Calculated properties

Within r2SCAN, Lu4Te5 (P63/mmc, No. 194) is found to have an atomic volume of 31.2 Å³/atom.
As measured, Ni3B2O6 (Pnnm) has a volume of 9.07 Å³/atom (diffraction). Within r²SCAN+U, kotoite-type Ni3B2O6 is found to have an atomic volume of 9.1 Å³/atom.
Within HSE06, TiCu4Te2S2 (Fmm2, No. 42) is found to have an atomic volume of 21.0 Å³/atom.
InTb3Se6 (Pnnm, No. 58) was studied in r2SCAN, where its atomic volume equals 24.5 Å³/atom.
CaTi2O5 (Cmcm) was studied in r2SCAN, where its atomic volume equals 12.6 Å³/atom.
Hg2Ir4PrB2 (P6/mmm, No. 191) was studied in r2SCAN, where its atomic volume equals 16.6 Å³/atom.
Mo3Te2O15 (Cc, No. 9) was studied in r2SCAN, where its atomic volume equals 12.2 Å³/atom.
Hf4Sc10CsS24 (P2/m, No. 10) was studied in r²SCAN+rVV10, where its atomic volume equals 25.8 Å³/atom.
Within r²SCAN+rVV10, Sn3Pb2CuNi4Zr3Sc2Li (I-4m2, No. 119) is found to have an atomic volume of 18.5 Å³/atom.
Within r2SCAN, SrMg2Br6 (P-31m) is found to have an atomic volume of 30.3 Å³/atom.
Within r2SCAN, Sn3In12Zr5 (I4/m, No. 87) is found to have an atomic volume of 22.4 Å³/atom.
Ta7Fe8MnLa8Ca8O48 (P1, No. 1) was studied in r²SCAN+U, where its atomic volume equals 12.5 Å³/atom.
PbInMg14 (P4/mmm, No. 123) was studied in r2SCAN, where its atomic volume equals 22.8 Å³/atom.
Sr2AgAsI2 (P63/mmc) was studied in r²SCAN+rVV10, where its atomic volume equals 34.1 Å³/atom.
In experiments on NaYO2 (C2/c), the volume is 13.62 Å³/atom (diffraction). Within HSE06, NaYO2 (P63/mmc) is found to have an atomic volume of 14.0 Å³/atom.
Within r2SCAN, Sc2BO (Cmcm) is found to have an atomic volume of 12.1 Å³/atom.
Rb6V2O9 (P21, No. 4) was studied in r2SCAN, where its atomic volume equals 19.1 Å³/atom.
Within r2SCAN, Y3SiN4F (I4/mcm, No. 140) is found to have an atomic volume of 12.1 Å³/atom.
Experimentally, ZrLi2TeO6 (R3) has a volume of 10.69 Å³/atom (diffraction). Within r2SCAN, ZrLi2TeO6 (R3, No. 146) is found to have an atomic volume of 10.7 Å³/atom.
Sc2MgTe4 (R-3m, No. 166) was studied in r²SCAN+rVV10, where its atomic volume equals 28.9 Å³/atom.
MoInAs22Te12Se24 (P1, No. 1) was studied in r²SCAN+rVV10, where its atomic volume equals 26.1 Å³/atom.
ReV4 (I4/m, No. 87) was studied in r2SCAN, where its atomic volume equals 13.4 Å³/atom.
Within r²SCANh, Al7Zn8GeSiP7S8 (Cm, No. 8) is found to have an atomic volume of 20.1 Å³/atom.
Within r2SCAN, Th5N6H2 (R-3m, No. 166) is found to have an atomic volume of 16.1 Å³/atom.